First-principles data

At the WC level, PdCrO2 (C2/m) shows a DOS within ~0.4 eV of EF of 0.320 states/eV per atom and a largest local spin magnetic moment μ_spin of 2.343 μ_B. Measurements on PdCrO2 (R-3m) find an ordered moment of 2.2 μB (for Cr, at 2 K, by neutron diffraction, on a single crystal).
At the GGA-PBE level, LaIr3GeSi (P6/mmm) (remark: doubtful) shows a DOS within ~0.4 eV of EF of 0.292 states/eV per atom.
According to GGA-PBEsol, ordered Sn1.5Si3.5C (P3m1) has a DOS within ~0.4 eV of EF of 0.220 states/eV per atom.
According to r2SCAN meta-GGA, Ba2Mn2Sb2O (P6_3/mmc) (remark: not the ground state) has a DOS within ~0.4 eV of EF of 0.083 states/eV per atom, a degree of spin polarisation around EF of -12.42 % and a largest local spin magnetic moment μ_spin of 3.815 μ_B.
At the revTPSS level, PdS2 (Pa-3) (fixed PdSe2 cell) shows a DOS within ~0.4 eV of EF of 0.628 states/eV per atom.
At the r2SCAN meta-GGA level, Co2RhNiP2 (P-62m) (-1% uniaxial strain along [0001]) (remark: doubtful) shows a DOS within ~0.4 eV of EF of 0.592 states/eV per atom and a degree of spin polarisation around EF of -60.96 %.
According to GGA-PBE, RuCoNi2Si8 (R-3m) (biaxial ε∥ = +3.6%, (11-20) plane) has a DOS within ~0.4 eV of EF of 0.308 states/eV per atom, a strain-induced change in total energy of 22.45 meV/atom and an average in-plane stress (σxx + σyy)/2 (tensile > 0) of 6.872 GPa.
At the r2SCAN+SOC level, Hf2Zr3VN6 (C2) (uniaxially strained by +3% along [010]) shows a DOS within ~0.4 eV of EF of 0.354 states/eV per atom.
At the PW91 level, Sn5Si7 (P3m1) (fixed Ge5Si7 cell) shows a DOS within ~0.4 eV of EF of 0.089 states/eV per atom.
According to PBE+D3(BJ), ordered NbW0.5Mo0.5S4 (Pmm2) (under uniaxial strain of +3% in the [100] direction, other dimensions fixed) (remark: doubtful) has a DOS within ~0.4 eV of EF of 0.436 states/eV per atom.
At the GGA-PBE level, PtMn (P4/mmm) (remark: doubtful: the run may have ended in a false, metastable or unconverged electronic or spin state) shows a DOS within ~0.4 eV of EF of 0.525 states/eV per atom and a largest local spin magnetic moment μ_spin of 3.625 μ_B. In experiments on PtMn (P4/mmm), the ordered moment is 4.3 μB (for Mn, neutron diffraction).
At the r2SCAN meta-GGA level, Sr3Zr2NbO9 (P-3m1) shows a DOS within ~0.4 eV of EF of 0.199 states/eV per atom.
According to PBE+D3(BJ), Cu2SbBr (P3m1) (at 1 GPa) has a DOS within ~0.4 eV of EF of 0.399 states/eV per atom.
At the GGA-PBEsol level, ordered Ta0.5Nb0.5Ru (P4mm) (at p = 2 GPa) (remark: doubtful: the average over energy may be far from the value at the Fermi level itself, and can even change the other way) shows a DOS within ~0.4 eV of EF of 0.855 states/eV per atom.
At the revPBE level, ReAl6 (Cmcm) shows a DOS within ~0.4 eV of EF of 0.245 states/eV per atom.
At the r2SCAN meta-GGA level, Nb2WCN2 (Amm2) shows a DOS within ~0.4 eV of EF of 0.106 states/eV per atom.